Simulation summary

Formula & Symmetry & System & Functional & Remark & Result & observed \\
\hline
monoclinic Si$_2$GeN$_4$ & P2$_1$/m, #11 & - & PBEsol & - & mean distance from Si to its 4 nearest neighbours 1.744 Å & - \\
(100)-oriented monoclinic ZrSe$_2$ surface & P2$_1$/c, #14 & 6.4 Å film & LDA & doubtful: it includes the strain energy of another functional's geometry & surface energy 0.21 J/m² & - \\
hexagonal SrAgAs & P6$_3$/mmc, #194 & neutral arsenic-on-silver antisite defect ($\mathrm{As_{Ag}}$), 24-atom cell & PBEsol & - & computed gap between filled and empty levels 0.075 eV & - \\
tetragonal FeSe & P4/nmm, #129 & - & PBEsol & doubtful & density of states within about 0.2 eV of the Fermi level 0.753 states/eV per atom; mean Fermi velocity 2.517 10⁵ m/s & - \\
tetragonal TaRuN & P4/nmm, #129 & - & PBE & - & elastic constant C33 416.6 GPa; elastic constant C44 132.7 GPa; Poisson's ratio (Hill average) 0.276; longitudinal speed of sound in a polycrystal 6.077 km/s; transverse speed of sound in a polycrystal 3.378 km/s; elastic Debye temperature 487.1 K & - \\
orthorhombic ZnSiN$_2$ & - & - & HSE06@PBE & - & computed smallest direct gap 5.198 eV & - \\
chalcopyrite CuGaSe$_2$ & - & - & PET-OMAD-S (machine-learned potential) & - & volume 21.5 Å³ per atom & volume 21.76 Å³/atom (293 K, diffraction) \\
(010)-oriented monoclinic In$_3$AlP$_4$ surface & Cm, #8 & 6.2 Å film & r2SCAN+rVV10 & - & computed smallest direct gap 1.021 eV & In3AlP4 (alloy, P63mc): band gap 2.05 eV (nanostructure, 300 K, cathodoluminescence) \\
triclinic Si$_2$As$_3$PO$_{14}$ & P1, #1 & - & MACE-MPA-0 (machine-learned potential) & - & transverse speed of sound in a polycrystal 4.239 km/s; elastic Debye temperature 632.0 K & - \\
CdCl$_2$ & - & neutral chlorine-site vacancy ($\mathrm{V_{Cl}}$) in a sheet, under +0.8% of biaxial strain in its plane, 36-atom cell, Cl-rich & PBE+D4 & doubtful: it includes the strain energy of another functional's geometry & formation energy 3.55 eV & - \\
cubic Laves phase HfFe$_2$ & - & copper-for-iron substitution ($\mathrm{Cu_{Fe}}$), 1 in 16 & r2SCAN & - & density of states within about 0.4 eV of the Fermi level 0.589 states/eV per atom; spin polarisation near the Fermi level -20.09 %; net spin moment of the cell 26.67 μB; largest spin moment on one atom 2.402 μB & - \\
IrCu5 & C2/m & (100) surface, 12.5 Å film & r2SCAN & - & work function 5.06 eV & - \\
(001)-oriented cubic NaSi$_2$ surface & P4$_1$32, #213 & 6.4 Å film & rSCAN & - & ionization potential 4.30 eV & - \\
rhombohedral Ta$_3$NbC$_3$ & R3m, #160 & - & MS2 & - & density of states within about 0.4 eV of the Fermi level 0.308 states/eV per atom & - \\
AlCu & P21/m & (010) surface, 5.4 Å film & MACE-MPA-0 (machine-learned potential) & - & surface energy 1.25 J/m² & - \\
IrCo3Si4 & R3 & neutral Si-on-Co antisite, 32-atom cell, from the pure elements & PET-OMat-S (machine-learned potential) & - & formation energy 3.61 eV & - \\
CrAu3 & Pm-3m & (111) surface, 7.0 Å film & r2SCAN & - & net magnetic moment 1.14 μB per atom & - \\
(11$\bar{2}$0)-oriented rhombohedral MgCdZn$_2$S$_4$ surface & R3m, #160 & 9.8 Å film & HSE06 & - & ionization potential 6.71 eV & - \\
tetragonal Nb$_2$Rh$_5$Cu$_2$Al$_5$ & P4mm, #99 & - & LDA & doubtful: the average over energy may be far from the value at the Fermi level itself, and can even change the other way & density of states within about 0.4 eV of the Fermi level 0.448 states/eV per atom & - \\
(100)-oriented tetragonal ThAgPO surface & P4/nmm, #129 & 9.9 Å film & PBEsol & - & density of states within about 0.2 eV of the Fermi level 0.121 states/eV per atom & - \\
Sn2Ge2S4Te3Se & - & sheet & PBE & doubtful & density of states within about 0.4 eV of the Fermi level 0.243 states/eV per atom & - \\
beta-WP$_2$ & - & - & LDA & - & density of states within about 0.2 eV of the Fermi level 0.178 states/eV per atom & - \\
monoclinic Ge$_3$SiO$_8$ & P2/m, #10 & - & PBE & - & lattice constant a 4.419 Å; lattice constant b 2.852 Å; lattice constant c 8.863 Å & - \\
Ti2CS & P63/mmc & neutral C interstitial, 32-atom cell & r2SCAN & - & largest shift of a host atom 0.638 Å & - \\
alpha-SnO & - & under -0.75% of biaxial strain in the (001) plane & vdW-DF-C09 & - & density of states within about 0.4 eV of the Fermi level 0.046 states/eV per atom & - \\
(100)-oriented tetragonal Cu$_2$TlTe$_2$ surface & I4/mmm, #139 & 3.9 Å film & r2SCAN & - & work function 5.15 eV & - \\
(100)-oriented orthorhombic Lu$_2$Al$_2$GeSi surface & Imm2, #44 & 5.9 Å film & PBEsol & - & computed band gap 0.00 eV & - \\
orthorhombic Hf$_2$V$_2$TiN$_5$ & Immm, #71 & - & PBEsol & - & mean distance to the nearest neighbour 2.107 Å; lattice constant a 3.055 Å; lattice constant b 4.328 Å; lattice constant c 15.11 Å; mean distance from V to its 6 nearest neighbours 2.140 Å & - \\
Al2GaPAs2 & P1 & - & GFN1-xTB (tight binding) & - & shear modulus (Hill average) 31.02 GPa; Young's modulus (Hill average) 80.53 GPa; highest zone-centre vibration of the computed cell 400.0 cm⁻¹; energy of mixing from Ga3PAs2 and Al3PAs2 in the P3m1 structure -31.80 meV/atom; Poisson's ratio (Hill average) 0.298; Vickers hardness (empirical estimate) 4.685 GPa & - \\
RuGe2 & Fm-3m & (111) surface, 10.2 Å film & PBEsol & - & computed band gap 0.00 eV & - \\
monoclinic W$_2$MoS$_3$Se$_3$ & Cm, #8 & - & PET-OMAD-S+D3(BJ) (machine-learned potential) & without LO-TO splitting & highest zone-center phonon frequency 430 cm⁻¹ & - \\
Ti6C5N & C2/m & (010) surface, 4.5 Å film & r2SCAN & - & density of states within about 0.2 eV of the Fermi level 0.465 states/eV per atom & - \\